formula & symmetry & system & theory & remark & result & experiment \\
\hline
trigonal Ta2TeSe2S & P3m1 & - & rev-vdW-DF2 & - & DOS near E_F (about ±0.4 eV) 0.551 states/eV per atom; excess enthalpy over a mechanical mixture of P3m1 Ta2Se3S and P3m1 Ta2Te3S 12.75 meV/atom & - \\
trigonal Al6AsNSb4 & P3m1 & - & LAK & - & calculated energy band gap 0.00 eV & - \\
trirutile magnesium ditantalate (001) & - & slab thickness = 13.9 Å & HSE06@PBE & - & ionisation energy 8.80 eV & - \\
FeCoB2 & - & slab model of the (010) surface, ~8 Å thick, indexed on the ordered crystal's axes, outermost Fe replaced by Mn & RPBE & - & DOS near E_F (about ±0.2 eV) 0.680 states/eV per atom; spin polarization near the Fermi level -17.60 %; maximum spin magnetic moment on a single atom 2.830 μ_B & - \\
trigonal In3PAs2 & P3m1 & Si_P, 1 in every 4 substituted & HSE06 hybrid DFT & - & calculated widest band gap in the vicinity of the Fermi level 0.647 eV; calculated energy separation between the highest filled and lowest empty states 0.000 eV & undoped In3PAs2 (alloy, F-43m): band gap = 0.7 eV (0 K, transmission edge and photoluminescence) \\
HfZrTiS6 & R3 & - & PBE+D3(BJ) & - & V/N 20.5 Å3/atom & - \\
tetragonal PdNi2 (101) & I4/mmm & slab thickness = 12.9 Å & DFT-LDA & doubtful: it includes the strain energy of another functional's geometry & surface energy σ 2.70 J/m2 & - \\
monoclinic SnGeSiN4 & P21/m & - & DFT (PBEsol) & - & min. optical phonon freq. at Γ (imag. as negative) 86.54 1/cm & - \\
α-SnO & P4/nmm & - & PBEsol+D3 & - & DOS near E_F (about ±0.2 eV) 0.042 states/eV per atom & - \\
BiTeCl & P63mc & sheet, 3 layers & r2SCAN+D3(BJ) & doubtful & ionisation energy 7.09 eV & - \\
orthorhombic Ge3Si3N8 & Imm2 & neutral V_Ge (4-fold site), 28-atom supercell, referenced to the pure elements & DFT-LDA & doubtful: the cell, or its vacuum, may be too small for this result & formation energy 8.41 eV & - \\
tetragonal Ru2ZnSi (110) & P4/mmm & slab thickness = 8.2 Å & PET-OMat-S (machine-learned potential) & - & surface energy σ 1.80 J/m2 & - \\